rhombohedral LuZn₂SbO₆ (R3, rhombohedral); optB88-vdW; volume: 12 Å³/atom
Ba2LaIrO6 (C2/m), +0.5% biaxial strain in the (001) plane; DFT (PBEsol); volume: 16 Å³/atom
hexagonal Zr₃O (P6₃22, hexagonal), -0.5% biaxial strain in the (0001) plane; SevenNet-l3i5 (machine-learned potential); volume: 18 Å³/atom; vs measured: unstrained Zr3O (R-3c): volume = 17.83 Å³/atom (diffraction)
Y2Zr2O7 (C2/m); DFT (PBEsol); volume: 16 Å³/atom
CaPb2S3 (I4/mmm); DFT (PBEsol); volume: 25 Å³/atom
Hf2Ti2N (Cmmm); PET-OMat-S (machine-learned potential); volume: 17 Å³/atom
monoclinic Cs₄Rb₄ZnHgBi₄ (C2/m, monoclinic), at 1 GPa; MACE-MPA-0+D3(BJ) (machine-learned potential); volume: 47 Å³/atom
monoclinic BaSbTe₂F (P2₁/c, monoclinic); SevenNet-l3i5+D3(BJ) (machine-learned potential); volume: 30 Å³/atom
triclinic C₁₈H₄F₄N₄S₄ (P-1, triclinic), at 3 GPa; rVV10; volume: 11 Å³/atom; vs measured: C18H4F4N4S4 (P-1) at ambient pressure: volume = 12.15 Å³/atom (93 K, diffraction)
NaHgN3O6 (R3); HSE06 hybrid DFT; volume: 15 Å³/atom
trigonal ScHfTaO₆ (P-31c, trigonal), -1.5% biaxial strain in the (0001) plane; DFT (PBEsol); volume: 12 Å³/atom
hexagonal TaNbS₄ (P-6m2, hexagonal); r2SCAN+D3(BJ); volume: 20 Å³/atom
triclinic WMoRu₅Ir (P1, triclinic); r2SCAN meta-GGA; volume: 14 Å³/atom
trigonal Mo₃S₂Te₄ (P3m1, trigonal), at 4.5 GPa; r2SCAN+D3(BJ); volume: 21 Å³/atom
orthorhombic HfZr₂Pt₄Ge₄ (Immm, orthorhombic); HISS; volume: 17 Å³/atom
orthorhombic SrCa₂WN₄ (Pmn2₁, orthorhombic); r2SCAN meta-GGA; volume: 18 Å³/atom; vs measured: SrCa2WN4 (Pbca): volume = 16.82 Å³/atom (diffraction)